According to r²SCAN+D4, C2N2S4 in C2 has a magnetic moment per atom of 0.00 Bohr magnetons per atom.
In the lab, HBO2 (P21/c) shows a volume of 8.79 Å³/atom (183 K, diffraction). At the r²SCAN0 level, metaboric acid (HBO$_{2}$) in Cc, No. 9 shows a volume of 6.8 Å3/atom.
According to r²SCAN, K$_{2}$CuCd$_{2}$O$_{2}$(CO$_{3}$)$_{2}$ in Cmce, No. 64 has a site magnetic moment (max.) of 0.52 μB, a J$_{s}$ of 0.00 T and a lowest energy among non-FM spin configurations, referenced to FM of -84 meV per magnetic atom.
According to r²SCAN, GeTc$_{2}$O$_{6}$ in P4$_{2}$/mnm, No. 136 has a crystallographic density D$_{x}$ of 6.43 g/cm3, an energy relative to competing phases of 10 meV/atom and an energy of cohesion of 5.42 eV atom⁻¹.
At the HSE06+D3 level, SrMg$_{2}$Br$_{6}$ in C2/m, No. 12 shows a ΔE$_{f}$ of -1.87 eV atom⁻¹.
At the r²SCAN+rVV10 level, CrTiO$_{3}$ in P$\bar{1}$, No. 2 shows a ΔE$_{f}$ of -2.84 eV atom⁻¹.
At the r²SCAN+rVV10 level, Cr$_{2}$CF$_{2}$ in P6$_{3}$mc, No. 186 shows a magnetic moment per atom of 0.00 Bohr magnetons per atom.
According to r²SCAN+rVV10, Cs4Cd2Br3Cl5 in Pm has a magnetic moment per atom of 0.00 Bohr magnetons per atom.
According to r²SCAN+U, CsFe$_{2}$F$_{7}$ in P4/mbm, No. 127 has a magnetic moment per atom of 0.00 Bohr magnetons per atom.
According to HSE, Na$_{3}$Sn$_{2}$NbN$_{4}$ in P6$_{3}$/mmc, No. 194 has a calculated band-gap energy of 1.72 eV.
According to r²SCAN, TlMoO$_{4}$ in P$\bar{3}$m1, No. 164 (NSP calculation) has a ΔE$_{f}$ of -1.69 eV atom⁻¹.
Experimentally, SbSeI (Pnma) has a volume of 31.15 Å³/atom (diffraction). At the rev-vdW-DF2 level, antimony selenide iodide (SbSeI) in R$\bar{3}$m, No. 166 shows a volume of 32.7 Å3/atom.
According to GGA-PBE, boroethane (B$_{2}$H$_{6}$) in P2$_{1}$/c, No. 14 (NSP calculation) has a volume of 13.5 Å3/atom.
At the r²SCAN level, Z phase (CrNbN) shows a crystallographic density D$_{x}$ of 7.78 g/cm3, an energy relative to competing phases of 65 meV/atom, an energy of cohesion of 5.73 eV atom⁻¹ and a N(E$_{F}$) of 0.41 per eV per atom.
According to r²SCAN, LaPtGaSi$_{2}$ in I4mm, No. 107 has a ΔE$_{f}$ of -0.88 eV atom⁻¹.
According to r²SCAN, BaCdS$_{2}$ in Pnma, No. 62 has a calculated band-gap energy of 2.27 eV.
Experimentally, PdSeO3 (P21/m) has an optical gap of 2.71 eV (nanostructure, 2 layers, UV-vis absorption). At the GGA-PBE level, palladium(II) selenite (PdSeO$_{3}$) in P2$_{1}$/m, No. 11 shows a calculated band-gap energy of 1.17 eV.
At the r²SCAN level, Ti$_{5}$Nb in P$\bar{6}$2m, No. 189 shows a volume of 17.2 Å3/atom.
According to r²SCAN, Sr$_{3}$Mn$_{2}$O$_{8}$ in R$\bar{3}$m, No. 166 has a volume of 13.7 Å3/atom.
According to HSEsol, TlAuS$_{2}$ in Pmmm, No. 47 has a calculated band-gap energy of 0.00 eV.
Experiment gives ZrO2 (monoclinic, P21/c) a smallest direct gap of 5.3 eV (electron energy loss spectroscopy). According to HSE, zirconium(IV) oxide (ZrO$_{2}$) in I4/mmm, No. 139 has a calculated direct gap E$_{g}$^dir of 5.98 eV.
At the GGA-PBE level, Cr$_{2}$GeO$_{4}$F$_{2}$ in P4$_{2}$/mnm, No. 136 shows a magnetic moment per atom of 0.00 Bohr magnetons per atom.
According to r²SCAN, half-Heusler HfIrAs has a magnetic moment per atom of 0.00 Bohr magnetons per atom.
At the HSE level, CsSnI3 in P63/mmc shows a calculated direct gap E$_{g}$^dir of 1.98 eV.
At the r²SCAN level, Mn3Ru3Si2P in P-62m shows a site magnetic moment (max.) of 3.70 μB, a J$_{s}$ of 1.24 T, an abs(P(E$_{F}$)) of 43 % and a lowest energy among non-FM spin configurations, referenced to FM of 66 meV per magnetic atom.
Measurements on Mn2P (hexagonal, P-62m) find an ordered moment of 0.02 μB (for Mn, 4.2 K, Mn I site). At the r²SCAN level, dimanganese phosphide (Mn$_{2}$P) in Pnma, No. 62 (remark: the magnetic order is undecided) shows a site magnetic moment (max.) of 3.14 μB, a J$_{s}$ of 1.65 T, an abs(P(E$_{F}$)) of 45 % and a lowest energy among non-FM spin configurations, referenced to FM of 4 meV per magnetic atom.
At the r²SCAN level, hexagonal antiperovskite NaBa$_{3}$N shows a ΔE$_{f}$ of -0.39 eV atom⁻¹.
According to HSE, BaInO$_{2}$Cl in P4mm, No. 99 has a calculated direct gap E$_{g}$^dir of 2.94 eV.
According to r²SCAN, KLaTc$_{2}$O$_{6}$ in R32, No. 155 has a crystallographic density D$_{x}$ of 6.33 g/cm3, an energy relative to competing phases of 32 meV/atom and an energy of cohesion of 5.73 eV atom⁻¹.
At the r²SCAN+U+rVV10 fit to orders, Monte Carlo level, Co$_{2}$FeO$_{3}$F in C2/m, No. 12 (transition: Curie) shows a Curie point from a fit to magnetic orderings of 237 K.
At the r²SCAN level, CoNi8In7 in Cm shows a crystallographic density D$_{x}$ of 8.69 g/cm3, an energy relative to competing phases of 56 meV/atom, an energy of cohesion of 3.81 eV atom⁻¹ and a N(E$_{F}$) of 0.48 per eV per atom.
At the r²SCAN+rVV10 level, Sr3Bi2 in R-3c shows a magnetic moment per atom of 0.00 Bohr magnetons per atom.